Simulation summary

Compound; Space group; Case; experimental value; Functional; Remark; Result
Fe2 Pd6 V1; Fmmm, orthorhombic; under uniaxial strain of -3% in the [001] direction; -; DFT-r2SCAN; doubtful; total magnetic moment per atom 0.6 μB/atom
ZrSnTeS3; -; sheet; -; DFT-r2SCAN; doubtful; work function φ 5.7 eV
Sr4Al5Sn; Amm2; -; -; DFT-r2SCAN; -; "near-Fermi-level density of states (DOS, window half-width ≈ 0.2 eV) 0.417 states/eV per atom; polycrystalline shear modulus in the Voigt-Reuss-Hill approximation 27.95 GPa; aggregate Young's modulus Y (VRH) 66.92 GPa; ν_VRH 0.197; aggregate compressional wave velocity V_P 4.772 km/s; S-wave velocity of the polycrystalline material 2.931 km/s"
Cu1 In4; Im-3m, cubic; -; -; MS0; -; formation enthalpy 0.0 eV per atom
Ag4 In3; I4/mmm, tetragonal; at 20 GPa; -; DFT (LDA); -; near-Fermi-level density of states (DOS, window half-width ≈ 0.2 eV) 0.251 states/eV per atom
Li1 Mg1 Si2 Sr1; P42/mmc, tetragonal; -; -; TM; -; volume per atom 21 Å³/atom
Ag1 Cu3 Ru2; Amm2, orthorhombic; -; -; PET-OMat-S (machine-learned potential); -; bulk modulus K 167 GPa
O8 Pb1 Zn7; P3m1, trigonal; -; -; LAK; -; m_h* (harmonic average over directions) 2.709 m0
C22H24S2; P-1, triclinic; at 3 GPa; C22H24S2 (P-1) at ambient pressure: volume 9.79 Å³/atom (300 K, diffraction); r²SCAN+D3(BJ); -; volume per atom 8 Å³/atom
Be1 C1 N2; I-42d, tetragonal; -; -; LAK; -; theoretical VBM–CBM gap 5.1 eV
C2H8ClNOGe; P-1, triclinic; at 3 GPa; -; rVV10; -; volume per atom 9 Å³/atom
Cs1 F2 I1; P63/mmc, hexagonal; -; -; DFT-PBEsol; -; volume per atom 32 Å³/atom
Pb3CaO4; Cmmm; -; -; MACE-MPA-0 (machine-learned potential); -; "polycrystalline shear modulus in the Voigt-Reuss-Hill approximation 40.24 GPa; aggregate Young's modulus Y (VRH) 105.6 GPa; ν_VRH 0.312; aggregate compressional wave velocity V_P 4.128 km/s; S-wave velocity of the polycrystalline material 2.158 km/s; Debye temperature derived from elastic moduli 277.2 K"
K2PbZn2S4; C2/m; -; -; DFT-HSE06; -; formation enthalpy -1.0 eV per atom
FeNiAu2; P4mm; -; -; PBEsol+SOC; -; theoretical VBM–CBM gap 0.0 eV
Co1 In1; Pm-3m, cubic; -; -; DFT-r2SCAN; -; Debye temperature derived from elastic moduli 352.1 K
Pb3Ge2Sn; I-4m2; -1.5% biaxial strain in the (001) plane; -; DFT-r2SCAN; -; strain along the (001) plane normal 1.959 %
Al3 As2 In1 Sb2; R3m, rhombohedral; -; -; GAM; -; formation enthalpy 0.3 eV per atom
C1 O2; Cmce, orthorhombic; -; -; evGW0@r²SCAN; -; theoretical VBM–CBM gap 10.9 eV
AuAl; P21/m; -; -; DFT (LDA); -; near-Fermi-level density of states (DOS, window half-width ≈ 0.2 eV) 0.235 states/eV per atom
C12H10Br2ZnN2O4; P-1, triclinic; keeping the C12H10Cl2ZnN2O4 lattice; -; HSE06+D3; -; theoretical direct band gap 3.335 eV
B2 SrO; -; at 15 GPa; -; DFT-HSE06; doubtful; m_h* (harmonic average over directions) 0.779 m0
KInC2O6; R-3; -; -; DFT-r2SCAN; -; "volumetric mass density 3.443 g/cm^3; mean nearest-neighbour (NN) spacing 1.519 angstrom; lattice parameter a 4.977 angstrom; lattice parameter c 18.47 angstrom; mean bond length between the In site and its 6 nearest neighbours 2.158 angstrom"
Co1 Ni4 Sn3 Y2; P-4m2, tetragonal; -; -; DFT-PBEsol; -; volume per atom 18 Å³/atom
Ge1 O3 Pd1; C2/m, monoclinic; -; -; r²SCAN+rVV10; -; volume per atom 12 Å³/atom
hcp La; P63/mmc; -; La (Fm-3m): volume 37.13 Å³/atom (diffraction); DFT-PBEsol; -; volume per atom 34 Å³/atom
Be1 Hg2 Mg1 Te4; P3m1, trigonal; -; -; AM05; doubtful: the gap is so narrow that the bands may be inverted; m_h* (harmonic average over directions) 0.095 m0
GaAlPAs; Pmm2; at 6 GPa; -; SevenNet-0 (machine-learned potential); -; volume per atom 21 Å³/atom
Cl2 Mn1 O2 Sn2; C2/m, monoclinic; magnetic ordering: 120° spiral; -; B3LYP; -; "largest local spin magnetic moment μ_spin 4.505 Bohr magnetons; energy relative to the ferromagnetically initialized state -10.70 meV per Mn atom"
Ge1 Se1 Te1; -; 2D slab, keeping the PtSeTe lattice; -; r²SCAN+rVV10; doubtful: a control may not isolate what it is meant to, or may not be quite as described; work function φ 5.4 eV
S3 Se5 Ti3 V1; P3m1, trigonal; under uniaxial strain of +1.5% in the [1-100] direction; -; PBEsol+DMFT; -; "max. long-lived d moment (PM state) 0.658 Bohr magnetons; largest instantaneous d-electron local moment 1.875 Bohr magnetons; quasiparticle mass renormalization 1.607"
Co1 Cu7; Fm-3m, cubic; -; -; DFT-HSE06; not the ground state; "near-Fermi-level density of states (DOS, window half-width ≈ 0.2 eV) 0.244 states/eV per atom; spin polarisation near the Fermi level 1.39 %; largest local spin magnetic moment μ_spin 2.050 Bohr magnetons"